DFT results

When Na4GaCl5 (C2/m) is calculated with OFR2, the computed smallest valence-to-conduction band gap at the same k-point is 4.001 eV.
When Ni2Au3CuSn6 (P-31c) is calculated with PBEsol, the heat of formation is -0.24 eV atom⁻¹.
We ran PBEsol+DMFT on Mn7S2Te5 (R3m) and found that its largest screened d-shell local moment in the paramagnetic phase is 4.840 μ_B and its max. instantaneous d moment is 4.857 μ_B.
We ran MACE-MPA-0 (machine-learned potential) on delafossite YCuO2 (R-3m) and found that its heat of formation is -2.50 eV atom⁻¹.
We ran PBEsol on MgPtNiIn (F-43m) (uniaxial [111] strain of +1%) and found that its electronic DOS in a window of about ±0.2 eV centered on the Fermi energy is 0.513 states/eV per atom, its ⟨v_F⟩ is 6.655 10⁵ m/s, its strain energy E_s is 0.801 meV atom⁻¹ and its uniaxial tensile stress (negative in compression) is 1.805 GPa.
When MgCd3S3Se (Fmm2) is calculated with SCAN+rVV10 (remark: doubtful: it includes the strain energy of another functional's geometry), the heat of formation is -0.91 eV atom⁻¹.
We ran SOGGA11 on Nb5MoSn2 (P-4m2) and found that its electronic DOS in a window of about ±0.2 eV centered on the Fermi energy is 1.142 states/eV per atom.
We ran B3PW91 on HgMnBr6 (C2/m) and found that its magnetic moment per atom is 0.38 μB/atom.
When ZrPtGe (Pnma) is measured, the volume is 16.91 Å³/atom (295 K, diffraction). We ran r2SCAN on ZrPtGe (Pnma) and found that its V/N is 17.1 Å³ per atom.
When V4CdO10 (C2/m) is calculated with PBE+U, the maximum local spin moment is 1.020 μ_B.
We ran PET-MAD-S 1.6 (machine-learned potential) on Cu4Al3 (C2/m) (remark: doubtful: it relaxed to a cell whose proportions differ from the given one's by over 8%) and found that its Voigt–Reuss–Hill shear modulus is 36.51 GPa, its VRH Young's modulus is 99.13 GPa, its energy per atom referenced to the Immm structure is 7.12 meV atom⁻¹, its VRH Poisson's ratio is 0.358, its aggregate compressional wave velocity V_P is 5.159 km/s and its polycrystalline shear wave velocity is 2.429 km/s.
When Ta3Nb2VAs3P3 (C2) (uniaxial [001] strain of +1.5%) is calculated with r2SCAN, the maximum first-shell As–neighbour separation r_max is 2.640 Å and the mean transverse strain ε_trans is -0.360 %.
When Zr2TiSn2Se10 (P3m1) (uniaxial [1-100] strain of -2.4%) is calculated with optB86b-vdW, the computed band gap E_g is 0.00 eV.
We ran r2SCAN on La9Co2Sn3 (P-3m1) and found that its electronic DOS in a window of about ±0.4 eV centered on the Fermi energy is 0.830 states/eV per atom.
When Mg2SbN3 (C2/c) is calculated with HSE06, the computed smallest valence-to-conduction band gap at the same k-point is 2.707 eV and the m_h* (harmonic average over directions) is 0.645 mₑ.
When TiCrAl6 (P4/mmm) is calculated with HSE06 (remark: doubtful: it includes the strain energy of another functional's geometry), the heat of formation is -0.29 eV atom⁻¹.
We ran HSE06+BSE on KAgZn2F6 (P4/mmm) and found that its lowest direct exciton binding energy is 2.464 eV.
When Y2AlInN4 (Cmmm) is calculated with HSE06, the computed band gap E_g is 1.54 eV.
When Hf4Pd4TlInSb2 (I-4) is calculated with PBEsol, the m_h* (harmonic average over directions) is 0.498 mₑ.
When ordered Cd0.75Hg0.25Te (Fmm2) (uniaxial [110] strain of +0.75%) is calculated with HSE06, the V/N is 35.4 Å³ per atom.
When Cs2AgRhCl6 (Fm-3m) is calculated with r2SCAN, the photon energy at which the absorption coefficient reaches 10 μm⁻¹ is 2.246 eV, the optical reflectivity at a wavelength of 589 nm is 26.28 %, the optical constant n at 589 nm is 3.101, the extinction coefficient κ (λ = 589 nm) is 0.079, the optical constant n at 193 nm is 1.516 and the extinction coefficient κ (λ = 193 nm) is 0.122.
We ran PET-OMat-S (machine-learned potential) on Hf4RuAlC2 (P-6m2) and found that its Voigt–Reuss–Hill shear modulus is 83.35 GPa, its VRH Young's modulus is 211.4 GPa, its elastic stiffness constant C11 is 269.1 GPa, its elastic stiffness constant C12 is 88.61 GPa, its elastic stiffness constant C13 is 88.01 GPa and its elastic stiffness constant C33 is 303.9 GPa.
We ran PBEsol on Ni3Li (Pmm2) and found that its lowest Γ-point phonon frequency excluding acoustic modes (imaginary reported as negative) is 129.1 cm^-1.
When Hf3CdHg2Ga6 (C2/m) is calculated with BLYP, the electronic DOS in a window of about ±0.4 eV centered on the Fermi energy is 0.335 states/eV per atom.
We ran PBEsol on Sr2CaRuO6 (I4/m) (-2.4% biaxial strain in the (001) plane, other dimensions held) and found that its magnetic moment per atom is 0.20 μB/atom.
We ran PET-OMat-S (machine-learned potential) on CoGeNi2Si4 (Pmm2) and found that its V/N is 13.2 Å³ per atom.
We ran PBEsol on Mn4Pt5 (I4/mmm) (remark: not the ground state) and found that its electronic DOS in a window of about ±0.2 eV centered on the Fermi energy is 0.831 states/eV per atom, its spin polarisation in the vicinity of the Fermi level is 19.28 % and its maximum local spin moment is 3.663 μ_B.
We ran PET-OMat-S (machine-learned potential) on CdSiAs2 (Amm2) and found that its bulk modulus B is 50 GPa.
We ran PBEsol on Ag4Cu5Al3 (P3m1) and found that its electronic DOS in a window of about ±0.4 eV centered on the Fermi energy is 0.263 states/eV per atom.
When α-NiMoO4 (C2/m) (+0.8% biaxial strain in the (100) plane) is calculated with r2SCAN+rVV10, the magnetic moment per atom is 0.33 μB/atom.
When HfZr3Se6Te2 (P3m1) is calculated with N12-SX, the computed band gap E_g is 0.00 eV.
We ran PET-MAD-S 1.6+D3(BJ) (machine-learned potential) on MgZn3SeTe3 (R3m) (with the lattice vectors of MgCd3SeTe3) and found that its Voigt–Reuss–Hill shear modulus is 19.20 GPa, its VRH Young's modulus is 45.03 GPa, its elastic stiffness constant C11 is 53.05 GPa, its elastic stiffness constant C12 is 10.48 GPa, its elastic stiffness constant C13 is 6.21 GPa and its elastic stiffness constant C33 is 54.46 GPa.